Calculated properties

As measured, SnTe (Fm-3m) has a volume of 31.55 Å³/atom (diffraction). At the SevenNet-l3i5 (machine-learned potential) level, tin(II) telluride (P-6m2) shows a volume of 32.8 Å³/atom.